DFT results

Formula & Symmetry & experiment & Functional & Volume [Å3/atom] \\
\hline
orthorhombic Re$_3$B & Cmcm, no. 63 & volume = 12.21 Å³/atom (diffraction) & DFT (PBEsol) & 12.2 \\